Calculated properties

With DFT-LDA, we obtain for NbN [Fm-3m] a bulk modulus B0 of 352 GPa. Experimentally, NbN (Fm-3m) has a bulk modulus of 348 GPa.
Calculations on YNi3 [Pm-3m] with PET-OMat-S (machine-learned potential) yield a bulk modulus B0 of 118 GPa.
With rev-vdW-DF2, we obtain for CdH2O2 [P-3m1] a bulk modulus B0 of 48 GPa. In the lab, it shows a bulk modulus of 37.6 GPa (powder, 300 K, X-ray diffraction in a diamond anvil cell).
With PET-OMat-S+D3(BJ) (machine-learned potential), we obtain for antimony trisulfide [R-3m, No. 166] a bulk modulus B0 of 39 GPa. In experiments on Sb2S3 (Pnma), the bulk modulus is 27.2 GPa (300 K, synchrotron powder XRD).
With PET-OMat-S (machine-learned potential), we obtain for AgCuAl₃ [P3m1, No. 156] a bulk modulus B0 of 88 GPa.
With PET-OMat-S+D3(BJ) (machine-learned potential), we obtain for MgCaCl₂Br₂ [Cm, No. 8] a bulk modulus B0 of 18 GPa.
Calculations on NbTaB₂ [P4/mmm, No. 123] with DFT (PBE) yield a bulk modulus B0 of 245 GPa.
Calculations on Al₄PAs₂Sb [Amm2, No. 38] with PET-OMat-S (machine-learned potential) yield a bulk modulus B0 of 63 GPa.
Calculations on TaGaSi [P3₂12, No. 153] with PET-OMat-S (machine-learned potential) yield a bulk modulus B0 of 148 GPa.
With PET-OMAD-S (machine-learned potential), we obtain for L12 PdCu₃ a bulk modulus B0 of 165 GPa.
With DFT (PBE), we obtain for bcc iron [Im-3m, No. 229] a bulk modulus B0 of 188 GPa. When it is measured, the bulk modulus is 168 GPa (α, 300 K).
Calculations on A15 Nb₃Si [Pm-3n, No. 223] with PW91 yield a bulk modulus B0 of 183 GPa.
With SevenNet-0 (machine-learned potential), we obtain for yttrium niobate [Cmmm, No. 65] a bulk modulus B0 of 156 GPa.
Calculations on 1T-vanadium(II) chloride [P-3m1, No. 164] with DFT-LDA (remark: not the ground state) yield a bulk modulus B0 of 37 GPa. In experiments on VCl2 (P-3m1), the bulk modulus is 22.5 GPa.
Calculations on CdZn4S5 [R3m] with DFT (PBEsol) yield a bulk modulus B0 of 88 GPa.
With r2SCAN+rVV10, we obtain for cubic RbCdCl3 [Pm-3m] (on the lattice of CsCdCl3) a bulk modulus B0 of 34 GPa.